Calculated properties

formula & symmetry & system & method & remark & highest-frequency Γ mode without LO–TO splitting [1/cm] & observed \\
\hline
manganese gallium silicide (Mn2Ga2Si) & #164 & - & DFT (PBEsol) & without LO-TO splitting & 398 & - \\
Cs2LiNF6 & #225 & - & r2SCAN meta-GGA & without LO-TO splitting & 452 & - \\
Ga3AlPSb3 & #160 & - & PET-OMAD-S (machine-learned potential) & without LO-TO splitting & 409 & - \\
CdHgSSe & #156 & -2.4% biaxial strain in the (0001) plane, other dimensions held & MACE-MPA-0 (machine-learned potential) & without LO-TO splitting & 242 & - \\
scandium zirconium titanium oxide (Sc6ZrTiO2) & #8 & - & MACE-MPA-0 (machine-learned potential) & without LO-TO splitting & 456 & - \\
intermetallic Fr3RbK2Bi2 & #156 & - & PET-MAD-S 1.6 (machine-learned potential) & without LO-TO splitting & 108 & - \\
strontium zinc selenide (SrZn5Se6) & #12 & - & PET-OMat-S (machine-learned potential) & without LO-TO splitting & 224 & - \\
intermetallic CaTl2Bi2 & #139 & - & DFT (PBEsol) & without LO-TO splitting & 126 & - \\
NaAlAsH & #186 & - & MACE-MPA-0 (machine-learned potential) & without LO-TO splitting & 1607 & - \\
HgZn3S2Se2 & R3m & - & MACE-MPA-0 (machine-learned potential) & without LO-TO splitting & 302 & - \\
SnSiO4 & #65 & - & DFT (PBEsol) & without LO-TO splitting & 826 & - \\
intermetallic Ba2PdHg3Ga4 & #115 & - & PET-OMat-S (machine-learned potential) & without LO-TO splitting & 164 & - \\
intermetallic MnNi5 & #65 & - & MEAM (force field) & without LO-TO splitting & 317 & - \\
intermetallic CrRh & #51 & - & DFT (PBEsol) & without LO-TO splitting & 265 & - \\
Be2Sn2P3Sb & C2 & - & DFT (PBEsol) & without LO-TO splitting & 578 & - \\
scandium zirconium tantalum oxide (ScZrTaO6) & #163 & - & SevenNet-0 (machine-learned potential) & without LO-TO splitting & 684 & - \\
IBrCl2 & #2 & - & HSE06+D3(BJ) & without LO-TO splitting & 326 & - \\
magnesium mercury zinc telluride (MgHg2ZnTe4) & #25 & - & PET-OMAD-S (machine-learned potential) & without LO-TO splitting & 244 & - \\
intermetallic Ba2AgIn4Al3 & #115 & - & HSE06 hybrid DFT & without LO-TO splitting & 278 & - \\
iridium germanide (Ir3Ge) & #221 & - & HISS & without LO-TO splitting & 201 & - \\
PbOsF6 & R-3m & - & r2SCAN meta-GGA & without LO-TO splitting & 630 & - \\
2H-silver gallium oxide & - & - & r2SCAN meta-GGA & without LO-TO splitting & 697 & AgGaO2 (3-layer polytype, R-3m): highest zone-centre phonon = 674 cm⁻¹ (powder, Raman) \\
CaGa2Se2Te2 & #66 & - & r2SCAN meta-GGA & without LO-TO splitting & 268 & - \\
zinc gallium aluminum oxide (Zn2Ga3AlO8) & #166 & - & MACE-MPA-0+D3(BJ) (machine-learned potential) & without LO-TO splitting & 679 & - \\
silver zinc indium selenide (AgZn2InSe4) & #6 & - & r2SCAN meta-GGA & without LO-TO splitting & 233 & - \\
intermetallic FeRhPtNi & #47 & - & SevenNet-0 (machine-learned potential) & without LO-TO splitting & 211 & - \\
RbCN & #59 & - & HSE06 hybrid DFT & without LO-TO splitting & 2178 & - \\
intermetallic U2NiAgSn2 & #187 & - & PET-OMat-S (machine-learned potential) & without LO-TO splitting & 160 & - \\
ZrPt2S3Se3 & #156 & - & rVV10 & without LO-TO splitting & 307 & - \\
intermetallic Cu5Zn4Sn & #123 & - & DFT (PBEsol) & without LO-TO splitting & 204 & - \\
Cd5ZnS3Se3 & #156 & - & Stillinger-Weber (force field) & without LO-TO splitting & 408 & - \\
magnesium tantalum boride (MgTa2B6) & #191 & - & DFT (PBEsol) & without LO-TO splitting & 891 & - \\